First-principles data

ordered Ga₀.₅Al₀.₅As₀.₅Sb₀.₅ (R3m) was studied in PET-OMAD-S (machine-learned potential), where its G_Hill equals 30.20 GPa, its VRH Young's modulus equals 76.45 GPa, its elastic constant C11 equals 97.06 GPa, its elastic constant C12 equals 31.59 GPa, its elastic constant C13 equals 30.76 GPa and its elastic constant C33 equals 109.2 GPa.
Within PET-MAD-S 1.6 (machine-learned potential), MgGeN₂ (magnesium germanium nitride) (P3m1) (under biaxial strain of -0.5% in the (0001) plane) (remark: without LO-TO splitting) is found to have a top zone-centre optical mode of 855 cm⁻¹.
TaWC₂ (P4/mmm) (under biaxial strain of +0.75% in the (001) plane) was studied in PBEsol, where its frequency of the lowest Γ-point optical mode (negative values denote imaginary frequencies) equals 113.2 cm⁻¹.
Within PBEsol, Pb2HfSnO6 (P4/mmm) (on the lattice of Pb2TiSnO6) is found to have a mean nearest-neighbour distance of 2.159 Å and an avg. NN distance at the Hf site (6 neighbors) of 2.005 Å.
Within rev-vdW-DF2, PbHgSe₂ (Cm) (remark: doubtful) is found to have a mh* (harmonic average over directions) of 0.533 m₀.
Within LDA, a two-dimensional (2D) nanosheet of Si₃C₅ (biaxial in-plane strain ε = +1.6%) (remark: doubtful) is found to have an E_vac − E_VBM of 5.23 eV.
Within PET-OMAD-S (machine-learned potential), NbSiC₂ (R3m) (remark: without LO-TO splitting) is found to have a top zone-centre optical mode of 720 cm⁻¹.
CoPt₂PdSi₄ (Pm) was studied in PET-OMat-S (machine-learned potential), where its bulk elastic modulus equals 171 GPa.
Ge₃C (P6₃mc) was studied in PBEsol (remark: without LO-TO splitting), where its top zone-centre optical mode equals 621 cm⁻¹.
cubic lanthanum aluminium oxide (Pm3̄m) (under biaxial strain of -0.75% in the (001) plane) was studied in PET-OMAD-S (machine-learned potential), where its volume equals 10.8 A^3/atom. When unstrained LaAlO3 (Pm-3m) is measured, the volume is 11.08 Å³/atom (diffraction).
Ti₂C (dititanium carbide) (R3̄m) was studied in r2SCAN, where its volume equals 13.2 A^3/atom.
Within PBE+D3(BJ), a sheet of Sr2CuO2I2 (+1% biaxial strain in its plane) is found to have an energy relative to the unstrained structure of 1.953 meV/atom and a mean normal membrane stress (tension positive) of 1.300 N/m.